Calculated properties

Calculations on Ni4IrPdGe2 (P-4m2) with DFT (PBEsol) yield a density of 11.58 g/cm³, a mean distance to the nearest neighbour of 2.546 Å, a lattice constant a of 3.735 Å, a lattice constant c of 6.974 Å and a mean distance from the Ni site to its 12 nearest neighbours of 2.584 Å.
With r²SCAN+D3(BJ)-ATM, we obtain for C12H12N2Te2 (P-1, triclinic) (pressurized to 3 GPa) a volume of 9.7 Å³ per atom. In the lab, C12H12N2Te2 (P-1) at ambient pressure shows a volume of 11.63 Å³/atom (93 K, diffraction).
With r2SCAN meta-GGA, we obtain for h-TiAl2 (pressurized to 4.5 GPa) a longest distance from Ti to its first shell of neighbours of 2.951 Å and a change in volume of -3.509 %.
Calculations on Ge4SSeTe2 (C2/m, monoclinic) with SevenNet-0 (machine-learned potential) yield a formation energy of -0.13 eV per atom.
Calculations on alpha-SrSiO3 ((010) biaxial strain, ε = -0.5%) with r2SCAN meta-GGA (remark: doubtful) yield a hole mass (harmonic mean over directions) of 4.379 m_e.
Calculations on CoNi2Ge (P4/mmm, tetragonal) with PBEsol+DMFT yield a largest lasting moment of a d shell in the paramagnet of 0.486 μB, a largest instantaneous moment of a d shell of 1.465 μB and a mass enhancement of the quasiparticles of 1.715.
Calculations on B4BiAsSb2 (Amm2) (-0.8% biaxial strain in the (001) plane) with evGW0@r²SCAN yield a calculated band gap of 0.92 eV.
Calculations on Au2CdGeS3Se (Cm, monoclinic) with HSE06 hybrid DFT yield a volume of 24.2 Å³ per atom.
With DFT (PBEsol), we obtain for Cr2P2O7 (P21/c, monoclinic) a largest spin moment on one atom of 3.635 μB.
With HSE06 hybrid DFT, we obtain for Mg2GdAg (I4/mmm, tetragonal) (pressurized to 4.5 GPa) a density of states within about 0.4 eV of the Fermi level of 0.364 states/eV per atom and a largest spin moment on one atom of 7.372 μB.
With DFT (PBEsol), we obtain for La2PbHfO6 (R3, rhombohedral) a volume of 15.9 Å³ per atom.
With RPA@r²SCAN, we obtain for H4NiO2F2 (C2/m, monoclinic) a formation energy of -1.40 eV per atom.
With DFT-LDA, we obtain for FePt2Ni (P2/m) (remark: without LO-TO splitting) a highest zone-center phonon frequency of 266 cm⁻¹.
Calculations on WNbSi3C5 (P3m1) with GAM (remark: doubtful: it includes the strain energy of another functional's geometry) yield a formation energy of 0.48 eV per atom.
With HSE06 hybrid DFT, we obtain for alpha-PbO2 (pressurized to 2 GPa) a calculated band gap of 0.27 eV. In experiments on PbO2 (β, P42/mnm) at ambient pressure, the optical gap is 1.7 eV.
With r²SCAN+D4, we obtain for HgO (P3221) (+1.5% biaxial strain in the (10-10) plane, other dimensions held) (remark: doubtful) a hole mass (harmonic mean over directions) of 2.000 m_e.
Calculations on CoPtCu2Al4 (P4mm, tetragonal) with HSE06 hybrid DFT yield a calculated band gap of 0.00 eV.
With HISS, we obtain for C15 HfW2 a volume of 18.1 Å³ per atom. Experimentally, it has a volume of 18.08 Å³/atom (diffraction).
With DFT-LDA, we obtain for Sn4SeS3 (Pm, monoclinic) a calculated band gap of 0.21 eV. Measurements on SnS0.75Se0.25 (alloy, orthorhombic, Pnma) find a smallest direct gap of 1.2 eV (film, UV-Vis transmission).
With r2SCAN meta-GGA, we obtain for Al5P2Sb3 (Imm2, orthorhombic) a volume of 25.5 Å³ per atom.
Calculations on NaBiTi2O6 (Cmm2) (on the lattice of NaBiSn2O6) with DFT (PBEsol) (remark: doubtful) yield a mean electron effective mass of 1.03 electron masses.
With r2SCAN meta-GGA, we obtain for Y3ScPt4Ag4 (Cm, monoclinic) (uniaxial strain ∥ [100]: +3.6%) a volume of 19.9 Å³ per atom.
With r2SCAN meta-GGA, we obtain for Ga3Al2P4As (R3m, rhombohedral) a density of 3.685 g/cm³, a mean distance to the nearest neighbour of 2.371 Å, a lattice constant a of 3.891 Å, a lattice constant c of 47.64 Å and a mean distance from the As site to its 4 nearest neighbours of 2.420 Å.
Calculations on Ti5VSn2O2 (Amm2) (at 3 GPa) with r2SCAN meta-GGA yield a lattice constant a of 8.157 Å, a lattice constant b of 3.110 Å, a lattice constant c of 11.37 Å, a density of 6.445 g/cm³, a mean distance to the nearest neighbour of 2.213 Å and a shortest distance from O to its first shell of neighbours of 2.056 Å.
With revTPSS, we obtain for Nb4InGaC2 (P-6m2, hexagonal) ((0001) biaxial strain, ε = -2.4%) a density of states within about 0.2 eV of the Fermi level of 0.425 states/eV per atom.
With r²SCAN+rVV10, we obtain for C8H7ClO2Ru (P-1) (remark: doubtful) a mean electron effective mass of 3.07 electron masses.
With r2SCAN meta-GGA, we obtain for Hf3InN2 (P63/mmc, hexagonal) (pressurized to 16 GPa) a density of states within about 0.4 eV of the Fermi level of 0.379 states/eV per atom.
With r2SCAN meta-GGA, we obtain for Bi5SiS5 (C2/m, monoclinic) a lattice constant a of 13.11 Å, a lattice constant b of 5.803 Å, a lattice constant c of 8.119 Å, a density of 6.969 g/cm³, a mean distance to the nearest neighbour of 2.796 Å and a β of the conventional cell of 107.9 °.
Calculations on K2Ga2As3 (P21/c) (+1.5% uniaxial strain along [100]) with DFT (PBEsol) (remark: without LO-TO splitting) yield a highest zone-center phonon frequency of 250 cm⁻¹.
Calculations on Hf3Ta3In2 (I4mm) with MACE-MPA-0 (machine-learned potential) yield an elastic constant C44 of 77.92 GPa, a Poisson's ratio (Hill average) of 0.337, a longitudinal speed of sound in a polycrystal of 3.632 km/s, a transverse speed of sound in a polycrystal of 1.800 km/s and an elastic Debye temperature of 220.1 K.
Calculations on Rb3RuH6 (Fm-3m, cubic) (pressurized to 3 GPa) with r2SCAN meta-GGA yield a reflectance at 589 nm of 9.506 %, a refractive index at 589 nm of 1.889, an extinction coefficient at 589 nm of 0.055, a refractive index at 193 nm of 1.706 and an extinction coefficient at 193 nm of 1.316.
Calculations on Rb2AgTlF6 (C2/m) (-2% uniaxial strain along [100]) with PET-OMAD-S (machine-learned potential) yield an energy relative to the unstrained cell of 0.627 meV/atom and a uniaxial stress, positive in tension of -0.579 GPa.